Computed values

Compound  Symmetry  System  Theory  Remark  Result  expt.
monoclinic NbVAs2Br2  Cm  -  PET-OMat-S (machine-learned potential)  doubtful: it includes the strain energy of another functional's geometry  ΔH_f -0.41 eV per atom  -
GeHfSiN4  P21/m  -  PBEsol  doubtful  ΔH_f -0.95 eV per atom  -
triclinic MoVLi2O4  P-1  -  r2SCAN  -  average volume per atom 8.6 Å³ per atom  -
monoclinic Mo2TiHfSi4  C2/m  -  PBEsol  -  computed energy gap 0.00 eV  -
trigonal MoSi2C3  P3m1  neutral antisite carbon on the molybdenum sublattice (C_{Mo}) (site 1 of 2), 48 atoms/cell  LDA  -  density of states N(E) averaged over approximately E_F ± 0.4 eV 0.253 states/eV per atom  -
HfTiV2O8  Pm  -  PBE  -  ΔH_f -2.80 eV per atom  -
orthorhombic Al3InSc2N6  Amm2  neutral scandium vacancy (V_{Sc}) (site 1 of 2), 24 atoms/cell  PBE  -  average outward relaxation of the first-neighbor shell around the defect 0.074 Å; maximum change in position of a host atom 0.216 Å  -
β-GaSe  P63/mmc  Si substituting for Ga, 1 in 16  r²SCAN+D3(BJ)  -  lattice constant a 3.762 Å; c-axis lattice parameter 16.03 Å; mean distance between the dopant and its 4 nearest neighbours 2.377 Å; volume change per atom -0.640 %  -
WC-type NbN  P-6m2  -  PBE  -  lattice constant a 2.961 Å; c-axis lattice parameter 2.884 Å  a = 2.94, c = 2.79 Å (diffraction)
Li6PtPb2  P-62m  Ge substituting for Pb, 1 in 6  MACE-MPA-0 (machine-learned potential)  -  substitution energy E_sub -0.23 eV  -
β-GaAlO3  C2/m  neutral Ga vacancy, 30-atom cell, from the pure elements  SevenNet-l3i5 (machine-learned potential)  -  E_form 9.44 eV  -
GeSiCSn  P3m1  (11-20) surface, 7.4 Å film  PBEsol  -  average nearest-neighbour interatomic distance 2.050 Å; geometric slab thickness excluding atomic radii 6.897 Å; shortest interatomic contact 1.780 Å  -
LiNbO3-type TaLiO3  -  (11-20) facet, film 7.7 angstroms in thickness  PBE  -  computed minimum vertical band gap 3.031 eV  bulk TaLiO3 (R3c): smallest direct gap 4.9 eV (298 K)
orthorhombic ZnCdO2  Pmc2_1  (010) facet, film 12.1 angstroms in thickness  LDA  -  surface energy per unit area 1.15 J m-2  -
Ta2SnSe6  C2/m  -  MACE-MPA-0 (machine-learned potential)  doubtful: it includes the strain energy of another functional's geometry  ΔH_f -0.58 eV per atom  -
Li2GeO3  Cmc21  (100) surface, 9.7 Å film  PBE+D3(BJ)  -  ionisation energy 6.00 eV  -
tetragonal ZrSrO3  P4/mbm  -  rigid-ion Morse (force field)  -  bulk elastic modulus 163 GPa  ZrSrO3 (Pnma): bulk modulus 157 GPa (powder, quoted from McKnight et al. and Knight and Bull)
cubic spinel In2ZnO4  -  neutral zinc vacancy (V_{Zn}), 28 atoms/cell  PBE  -  total spin magnetic moment of the cell 2 Bohr magnetons; maximum site-projected spin moment 0.390 Bohr magnetons  -
trigonal SnInAuPd3  P3m1  -  PBE  -  density of states N(E) averaged over approximately E_F ± 0.4 eV 0.393 states/eV per atom  -
cubic ReSTe  F-43m  (110) facet, film 8.8 angstroms in thickness  PBEsol  -  WF 4.80 eV  -
PbTe  -  slab cut parallel to the (010) plane, ~8 Å thick  LDA  -  electron affinity χ 4.36 eV  -
monoclinic InSc3N4  C2/m  -  PBE  doubtful: it includes the strain energy of another functional's geometry  ΔH_f -1.38 eV per atom  -
rhombohedral WSeTe  R3m  two-dimensional structure, 2-layer  PBE+D3(BJ)  doubtful  electron affinity χ 4.48 eV  -
rhombohedral MgSiTe3  R3m  -  PET-OMat-S (machine-learned potential)  doubtful: it includes the strain energy of another functional's geometry  ΔH_f -0.19 eV per atom  -
Cd2AsCl  P3m1  (11-20) surface, 8.8 Å film  PBE+D3  doubtful: it includes the strain energy of another functional's geometry  surface energy per unit area 0.33 J m-2  -
rhombohedral CuAl  R-3m  (11-20) facet, film 6.9 angstroms in thickness  PBEsol  -  density of states N(E) averaged over approximately E_F ± 0.2 eV 0.351 states/eV per atom  -
Ga2PSb  Pmn21  (100) surface, 4.1 Å film  PBE  -  average nearest-neighbour interatomic distance 2.399 Å; geometric slab thickness excluding atomic radii 2.962 Å; shortest interatomic contact 2.314 Å  -
monoclinic H4MnO2Br2  C2/m  -  PBEsol  not the ground state  average volume per atom 14.5 Å³ per atom  -
orthorhombic AlGa2InSb4  Pmm2  neutral antimony vacancy (V_{Sb}) (next to 2 Ga and 2 In), 32-atom supercell at -1.6% (001) epitaxial strain ({001} in tetragonal indexing), pure-element chemical potentials  PBE  doubtful: it includes the strain energy of another functional's geometry  E_form 1.72 eV  -
tetragonal ZnMgO2  P4/mmm  (110) facet, film 4.3 angstroms in thickness  PBEsol+U  doubtful: it includes the strain energy of another functional's geometry  surface energy per unit area 1.06 J m-2  -
Zn2SeS  Pmn21  (100) surface, 3.9 Å film  PET-OMat-S+D3(BJ) (machine-learned potential)  -  surface energy per unit area 0.48 J m-2  -
tetragonal InPt5P  P4/mmm  -  PBEsol  -  lattice constant a 3.947 Å; c-axis lattice parameter 6.977 Å  a = 3.95, c = 6.981 Å (powder, Rietveld refinement)